First-principles data

Formula	Symmetry	Case	Functional	Remark	Result	measured
AlBN2	Pmn21, orthorhombic	-	PET-OMat-S (machine-learned potential)	-	average volume per atom 8.1 Å^3/atom	-
Ga2S3	Imm2, orthorhombic	-	GGA-PBEsol	without LO-TO splitting	highest phonon wavenumber at q = 0 (without LO–TO splitting) 393 cm⁻¹	Ga2S3 (Cc): highest zone-centre phonon 407 cm⁻¹ (powder, Raman scattering)
InGa2Al2As5	I-4m2, tetragonal	uniaxial strain ε = +3% along [110]	HSE06	-	theoretical band-gap energy 1.27 eV	-
CdZn4S4Te	R3m, rhombohedral	-	HSE06	doubtful: it includes the strain energy of another functional's geometry	formation energy per atom -0.78 eV atom⁻¹	-
SrTa2O6	P-31m, trigonal	-	r2SCAN+D3(BJ)	-	theoretical band-gap energy 4.95 eV	SrTa2O6 (Pnma): band gap 4.4 eV (powder, diffuse-reflection absorption spectroscopy)
Cs3RbNa2As2	P3m1, trigonal	-	GGA-PBEsol	-	electron effective mass m* 0.13 m_e	-
Cs2AgTlCl4F2	I4/mmm, tetragonal	-	evGW@r2SCAN	-	theoretical band-gap energy 2.39 eV	-
Ti3Zn2Ga	P4/mmm, tetragonal	+0.75% biaxial strain parallel to (001)	GGA-PBEsol	-	lowest Γ-point phonon frequency excluding acoustic modes (imaginary reported as negative) 108.1 cm⁻¹	-
MgScHf	P4/nmm, tetragonal	-	r²SCAN	-	formation energy per atom -0.02 eV atom⁻¹	-
Hf4RuCo	I422, tetragonal	-	HSE06	without LO-TO splitting	highest phonon wavenumber at q = 0 (without LO–TO splitting) 250 cm⁻¹	-
Ga2Al2N3P	P3m1, trigonal	-0.8% biaxial strain parallel to (0001)	GGA-PBEsol	-	average volume per atom 12.6 Å^3/atom	-
MgGeAs2	Pna21	-	rev-vdW-DF2	-	hole eff. mass (directional harmonic avg.) 0.175 m_e	-